DFT results

ZnCu3O4 (Pm-3m) / r2SCAN+D3(BJ) (remark: doubtful: the cell and its end members may not have kept one structure) / ΔE_mix vs. Fm-3m ZnO and Fm-3m CuO: 0.147 meV/atom
Br2H4O2V (C2/m) / rMS-RPBEl (remark: not the ground state) / V/N: 17.1 Å³ per atom
SrAu2Al2 (I4/mmm) / r2SCAN / V/N: 21.5 Å³ per atom
Fe2GaNi inverse Heusler alloy / r2SCAN / V/N: 11.7 Å³ per atom [experiment: Fe2GaNi (Fm-3m): volume = 12.07 Å³/atom (diffraction)]